DFT results

At the DFT-r2SCAN level, hexagonal La2O3 (space group P-3m1) shows an ω_max(Γ) without LO-TO splitting of 441 1/cm, a position of the strongest Raman peak between 120 and 400 cm⁻¹ of 391 1/cm, a Raman efficiency of the most intense line between 120 and 400 cm⁻¹ of 281.7 10⁻⁹ per cm and steradian, a peak area of the strongest Raman mode in the 120–400 cm⁻¹ region normalized to the area of the entire spectrum of 55 % and a combined scattering efficiency of all Raman peaks from 120 to 400 cm⁻¹ (longitudinal optical phonons omitted) of 442.8 10⁻⁹ per cm and steradian. When La2O3 (P-3m1) is measured, the highest zone-centre phonon is 408 cm⁻¹ (single crystal, Raman spectroscopy).

According to r²SCAN+rVV10, h-BN (space group P63/mmc) has a volumetric mass density of 2.33 g/cm^3, a signed distance to the hull of all other phases (positive above) of -1229 meV/atom and a cohesion energy of 6.96 eV atom⁻¹. In the lab, BN (P63/mmc) shows a density of 2.25 g/cm³ (hexagonal, theoretical) and a cohesive energy of 6.6 eV per atom (hexagonal).

According to r²SCAN+DMFT at 600 K with a fixed double counting, Co6NiCuB4 (space group Pm, monoclinic) (double counting: fixed, bands: r2scan, kelvin: 600) (remark: with mostly assumed scattering) has a κ_el (DMFT, PM phase, T = 600 K) of 19.8 W m-1 K-1.

According to DFT-r2SCAN, Ni3PtZn4 (space group P4/mmm, tetragonal) has an unscreened plasma frequency ω_p from the r²SCAN functional of 6.42 eV, a line resistivity at 8 nm linewidth and 300 K (square cross-section, r2SCAN) of 10.6 micro-ohm cm, a Ziman resistivity ρ_e-ph at T = 77 K (r²SCAN) of 0.68 micro-ohm cm, a Drude scattering time τ at room temperature of 29.5 fs, a temperature coefficient of resistivity (TCR) due to electron-phonon scattering at room temperature, calculated with r2SCAN of 0.358 % per K and a resistivity anisotropy ρ_max/ρ_min (r2SCAN) of 1.86.

According to DFT-r2SCAN, niobium digermanide (NbGe2) (space group Fddd, orthorhombic) (spin-orbit: if heavy) has a logarithmic average phonon frequency ω_log in r2SCAN, including any spin-orbit correction of 17.2 meV, a r2SCAN London penetration depth λ_L in the clean limit, including any SOC correction of 65 nm, an intrinsic coherence length ξ_0 of 442 nm, a relative spread of the superconducting gap over the Fermi surface (r2SCAN, with any SOC correction) of 55 % and an electron–phonon coupling constant times mean square phonon energy (r2SCAN, including any spin–orbit correction) of 180 meV².

According to Boltzmann equation in r²SCAN, BeGeN2 (space group Pmc21) (temperature: 300) has a Tr(κ_L)/3 at room temperature from DFT (r2SCAN) and the Boltzmann transport equation of 87.09 W m-1 K-1, a smallest principal value of the lattice thermal conductivity tensor at room temperature calculated with the r²SCAN functional of 65.2 W m-1 K-1, a κ_ph anisotropy ratio (max/min, 300 K, r2SCAN-BTE) of 1.96, an average frequency-normalised phonon linewidth at room temperature (Boltzmann transport, r2SCAN) of 0.24 % and a coherence fraction κ_C/(κ_P + κ_C) at room temperature from r2SCAN BTE calculations of 0.11 %.

According to r²SCAN+rVV10 with the gap of HSE06, with independent particles, Li3AgPb2Te4 (space group P3m1) has a film extinction coefficient at 365 nm of 3.38 and a film refractive index at 365 nm of 3.44.

According to r²SCAN+D4, LiAgSe (space group R-3m) has a volumetric mass density of 5.32 g/cm^3, a signed distance to the hull of all other phases (positive above) of 49 meV/atom and a DOS(E_F) of 0.00 per eV per atom.

According to r²SCAN with the gap of HSE06, with independent particles, Sr3Ca3HfSn5O18 (space group P2_1/m, monoclinic) has a largest principal refractive index in the long-wavelength limit of 1.96 and a Wemple–DiDomenico oscillator energy of 10.0 eV.

At the r²SCAN, of the electrons alone, at long wavelengths level, LaYGa2O6 (space group R3, rhombohedral) shows a birefringence of 0.062 and a RI of 2.100.

At the DFT-PBEsol level, tetragonal chromium monoboride (001) (nonmagnetic calculation) shows a surface energy σ of 3.7 J m-2.

According to Boltzmann equation in r²SCAN, PmCu2BS4 (space group Ama2, orthorhombic) has a coherence fraction κ_C/(κ_P + κ_C) at room temperature from r2SCAN BTE calculations of 32.10 %, a κ_ph anisotropy ratio (max/min, 300 K, r2SCAN-BTE) of 1.10, a smallest eigenvalue of the κ_L tensor at room temperature (r2SCAN-BTE) of 0.89 W m-1 K-1, a mean phonon Γ/ω (r2SCAN, 300 K) of 7.1 % and a mean phonon thermal conductivity at room temperature calculated with the r2SCAN functional of 0.93 W m-1 K-1.

At the DFT-r2SCAN level, K3Cu2MgF9 (space group Cmcm, orthorhombic) shows a largest site-resolved magnetic moment of 0.74 μB, a spontaneous magnetization of 0.00 T and an energy of the lowest non-ferromagnetic order relative to the ferromagnetic state of -29 meV per magnetic atom.

According to r²SCANh, In3Sn3ReSi2O9 (space group R3m, rhombohedral) has a formation energy of -1.8 eV atom⁻¹.

At the r²SCAN+rVV10 level, Se11S (space group C2, monoclinic) shows a volumetric mass density of 4.68 g/cm^3, a signed distance to the hull of all other phases (positive above) of 9 meV/atom and a cohesion energy of 2.72 eV atom⁻¹.

According to DFT-HSE06, MgCd2Sb2 (space group I4_1/acd, tetragonal) has a calculated band-gap energy of 0.8 eV.

At the DFT-r2SCAN level, CdAu2SnS4 (space group C2/m) shows a volumetric mass density of 6.53 g/cm^3, a signed distance to the hull of all other phases (positive above) of 29 meV/atom and a cohesion energy of 3.27 eV atom⁻¹.

According to Boltzmann equation in the hybrid HSE06, spinel Cu2GeO4 (space group I4_1/amd, tetragonal) (temperature: 300) has a mean frequency-normalised phonon linewidth at room temperature from HSE06 Boltzmann transport of 0.99 % and a κ_C/(κ_P + κ_C) at room temperature (phonon BTE, HSE06) of 3.69 %.

At the DFT-HSE06 level, ZnAlReN4 (space group I-4) shows a formation energy of -0.2 eV atom⁻¹.

At the r²SCAN+rVV10 level, Zn3SnGeTe5 (space group R3m, rhombohedral) shows a volume per atom of 29 Å³/atom.

At the r²SCAN, from the optical spectrum level, Li4Bi3 (space group Immm) shows a plasma frequency ω_p of the free electrons of 6.58 eV.

At the r²SCAN+rVV10, harmonic level, Cu2GeTe2Se (space group Imm2, orthorhombic) shows a minimum r2SCAN phonon frequency at cell-doubling zone-boundary points (negative if imaginary) of 40 1/cm, a highest Γ-point phonon frequency without LO-TO splitting (r2SCAN) of 225 1/cm, a lowest zone-centre optical mode frequency calculated with r2SCAN (negative if imaginary) of 51 1/cm, a mean vibrational frequency from the r²SCAN functional of 135 1/cm, a vibrational zero-point energy at the r²SCAN level of 25.2 meV/atom and an upper-to-lower edge frequency ratio of the lowest phonon band gap (r2SCAN, 1 if no gap) of 1.04.

According to r²SCAN+rVV10, the (01-12) surface of PbSn2PoTe2 (space group P3m1) has a surface energy σ of 0.3 J m-2.

According to DFT-HSE06, Zn4Ga2Te5 (space group I4_1/amd, tetragonal) has a calculated band-gap energy of 0.6 eV.